First-principles data

LiF in Fm-3m | PBEsol | static dielectric constant ε0 9.4; vs experiment: static permittivity 9 (cubic)
monoclinic Ge2Bi2Te5 in Cm, no. 8 | PBE (remark: doubtful: it includes the strain energy of another functional's geometry) | enthalpy of formation -0.10 eV atom⁻¹; vs experiment: Ge2Bi2Te5 (P-3m1): formation enthalpy -210 kJ/mol (powder, 298 K, EMF of concentration cells)
monoclinic HfZrSn2S8 in Pm, no. 6 | LDA | theoretical energy gap 0.71 eV
cubic Ag(001) surface in Fm-3m, no. 225, 8.1 Å thick | PBE | electron work function 4.22 eV; vs experiment: work function 4.64 eV (fcc, single crystal, (001) face)
A15 Nb3Pb, point defect In(Pb), with 25% indium | revPBE (remark: doubtful) | near-Fermi-level density of states (DOS, window half-width ≈ 0.4 eV) 1.159 states/eV per atom
orthorhombic HfTiSi4 in F222, no. 22 | r2SCAN | near-Fermi-level density of states (DOS, window half-width ≈ 0.4 eV) 0.323 states/eV per atom
Ga5As2Sb3, (100) slab, ~8 Å slab cut parallel to the {110} planes of the cubic parent structure | LDA | theoretical energy gap 0.69 eV
spinel CoCr2O4 in Fd-3m, no. 227, point defect V(O)⁰, 28-site supercell | r2SCAN | total spin magnetic moment of the cell 12 μ_B | largest local magnetic moment (spin contribution) 2.858 μ_B
C40 VSi2 in P6222, (0001) surface, 6.3 Å film | PBEsol | mean NN distance 2.474 Å | distance between the top and bottom atomic planes of the slab 4.330 Å | shortest interatomic distance 2.425 Å
orthorhombic TiVO4(010) surface in Cmmm, no. 65, 9.7 Å thick | LDA | mean NN distance 1.858 Å | distance between the top and bottom atomic planes of the slab 8.784 Å | shortest interatomic distance 1.766 Å
MgO in Fm-3m, (001) surface, 10.5 Å film | PBE+D2 | IP 5.23 eV; vs experiment: MgO (Fm-3m): ionisation energy 6.7 eV (MIES)
trigonal Ga3AsSb2 in P3m1, no. 156 | PBE (remark: doubtful: it includes the strain energy of another functional's geometry) | enthalpy of formation -0.19 eV atom⁻¹